Compound  Symmetry  Case  measured  Functional  Calculated direct gap E$_g$,dir [eV]
scandium(III) chloride  R-3  biaxially strained by +3% in the (0001) plane  -  PBE+D3(BJ)  3.808
monoclinic silver(I) carbonate  -  -  -  HSE06@PBE  2.627
CuAuRe$_2$O$_8$  I-4  -  -  DFT (PBEsol)  0.677
lead monoxide  Pmn2$_1$  constrained to the SnO lattice  unstrained PbO (P4/nmm): smallest direct gap 2.84 eV (300 K, optical absorption)  HSE06@PBE  2.543
GeSi$_2$O$_6$  C2  biaxially strained by +2.4% in the (001) plane  -  DFT (PBE)  4.680
SnPbO3  Amm2  -  SnPbO3 (Fd-3m): band gap 2.8 eV (powder, UV-vis diffuse reflectance)  DFT-LDA  2.551
GaAlN$_2$  P4/mmm  -  -  PBE0@PBE  4.173
Sc3In2N5  R-3m  -2% uniaxial strain along [0001]  -  vdW-DF-C09  1.289
GaTeCl  -  sheet  -  DFT (PBE)  2.322
silicon dioxide  P2$_1$2$_1$2$_1$  -  SiO2 (P42/mnm): optical gap 8.75 eV (single crystal, 290 K, optical absorption threshold)  WC  6.035
SnSi$_6$Ge$_7$  R3  biaxially strained by -0.8% in the (0001) plane  -  PBE0@PBE  2.652
titania  P4$_2$/mnm  constrained to the HfO$_2$ lattice  unstrained TiO2 (anatase, I41/amd): smallest direct gap 3.5 eV  DFT (PBE)  1.568